First-principles data

Compound, Symmetry, Theory, Atomic volume [Å3/atom], lab value
monoclinic Zr5O2N, C2/c, DFT (LDA), 14, -
rhombohedral BiSe2, R-3m, r2SCAN+D4, 28, -
rhombohedral ordered Hf0.5Ti0.5N, R-3m, DFT-r2SCAN, 11, -
trigonal LiSbTeO6, P-31c, DFT-r2SCAN, 12, -
CaPt3Ga2, P6/mmm, DFT-r2SCAN, 18, -
cubic PtSc2Ge, Fm-3m, DFT-r2SCAN, 18, -
tetragonal Nb7HfSi8O32, I-42m, DFT-r2SCAN, 11, -
monoclinic ordered Ba0.2Sr0.8O, C2/m, DFT-r2SCAN, 18, -
triclinic Mo6HfFe2Tl2O24, P-1, r2SCAN+U, 17, -
tetragonal Ti2Na2As2O, I4/mmm, DFT-r2SCAN, 18, -
rhombohedral SrBa2TeO6, R-3, HSEsol, 15, -
YCo4B, P6/mmm, revTPSS, 12, volume = 12.54 Å³/atom (diffraction)
monoclinic AlSrSiN3, P2_1, DFT-r2SCAN, 12, -
chalcopyrite AlAgSe2, -, DFT-r2SCAN, 25, volume = 23.83 Å³/atom (diffraction)
PbCu8Si3S12, P1, B3LYP, 20, -
tetragonal InPbLiO4, P4_322, r2SCAN+rVV10, 13, -
monoclinic Cu3CsS2, C2/m, DFT-r2SCAN, 20, -
orthorhombic InHgCuTe3, C222_1, HSE06+D3, 30, -
hexagonal Ga2Mg3Y, P-62m, DFT-r2SCAN, 21, -
rhombohedral Rh2La3, R-3, DFT-r2SCAN, 27, -
cubic Fe65Si63, Pm-3m, DFT-r2SCAN, 10, -
rhombohedral Al4HgP4Se, R3m, r2SCAN+rVV10, 22, -
cubic Co3Pa, Pm-3m, DFT-r2SCAN, 14, -
triclinic SbI3Cl8, P-1, r2SCAN+rVV10, 31, volume = 31.29 Å³/atom (diffraction)